Cs2FeSe2O6 (space group R-3m)
functional: MACE-MPA-0 (machine-learned potential)
volume: 18.9 Å³ per atom

MnFe2 (space group Fmmm)
functional: MEAM (force field)
remark: without LO-TO splitting
highest zone-center phonon frequency: 247 cm⁻¹

C6F8O4 (space group P-1), at 3 GPa
functional: r2SCAN+D4
remark: doubtful
hole mass (harmonic mean over directions): 8.084 m_e

M-type LuTaO4 (space group C2/c)
functional: PBEsol
volume: 11.8 Å³ per atom
expt.: LuTaO4 (P2/c): volume = 11.92 Å³/atom (diffraction)

Hf3Zr3GaBi2 (space group P-62m), +1.5% biaxial strain parallel to (11-20)
functional: MACE-MPA-0 (machine-learned potential)
energy relative to the unstrained cell: 4.860 meV/atom
mean in-plane stress, positive in tension: 2.296 GPa

Al2Ge2O7 (space group P43212)
functional: OFR2
remark: doubtful
hole mass (harmonic mean over directions): 1.846 m_e

LuNb2Al4 (space group I4/mmm)
functional: HSE06
density of states within about 0.2 eV of the Fermi level: 0.336 states/eV per atom

Ti4AuZn3 (space group P4/mmm)
functional: r2SCAN+SOC
formation energy: -0.27 eV per atom

TiO3 (space group Cmcm)
functional: rev-vdW-DF2
volume: 10.4 Å³ per atom

Pb2MnMoO6 (space group I4/m)
functional: vdW-DF-cx
density of states within about 0.2 eV of the Fermi level: 0.268 states/eV per atom
spin polarisation near the Fermi level: -67.25 %

Ga5AlAs2Sb4 (space group C2), at the lattice parameters of Ga5AlP2Sb4
functional: HSE06
calculated smallest direct gap: 1.244 eV

Ni3AuO (space group Pm-3m)
functional: PBEsol
lowest optical phonon at the zone centre (negative if imaginary): 125.7 cm⁻¹

MnRhCoGe (space group F-43m), +2% uniaxial strain along [111], other dimensions held
functional: AM05
calculated band gap: 0.00 eV

Ti3Co2Cu (space group P4/mmm), +1.5% shear strain between [001] and [100]
functional: PBEsol
density of states within about 0.2 eV of the Fermi level: 1.175 states/eV per atom
energy relative to the unstrained cell: 0.552 meV/atom
shear stress: 0.895 GPa

Sc5RuAg4 (space group P4/mmm)
functional: PET-OMat-S (machine-learned potential)
volume: 19.5 Å³ per atom

K2N2F (space group C2/m)
functional: r2SCAN+rVV10
volume: 17.8 Å³ per atom